orthorhombic Al2 O5 Si1 [No. 63] by r2SCAN meta-GGA -> volume 9.2 Å^3/atom [lab value: Al2 O5 Si1 (P-1): volume = 9.17 Å³/atom (diffraction)]
rhombohedral Al2 Ga1 In1 Se6 [No. 146] by DFT (PBE) -> volume 22.6 Å^3/atom